First-principles data

PBEsol predicts that a (100) film of Ta6Ru5Rh (about 12 Å thick ({110} on the underlying tetragonal axes), with Mn for the outermost Ru) has a magnetic moment per atom of 0.3 μ_B/atom. r2SCAN gives Ni₅Ba₆O₁₅ (space group R32, #155) an a-axis length of 9.931 Å and a c-axis length of 12.72 Å. As measured, Ni5Ba6O15 (R32) has a = 9.889, c = 12.867 Å (single crystal, single-crystal X-ray diffraction). TM predicts that substitutional Si on the Ge site in AgMg₂BaGe (space group I4mm, #107) (on 1 of 5 sublattice sites) (remark: doubtful: it includes the strain energy of another functional's geometry) has a substitutional energy of 0.4 eV. r²SCAN+rVV10 predicts that substitutional Pd on the Ge site in alpha-quartz germanium dioxide (space group P3₁21, #152) (on 1 of 9 sublattice sites) (remark: doubtful: it includes the strain energy of another functional's geometry) has a substitutional energy of 7.0 eV.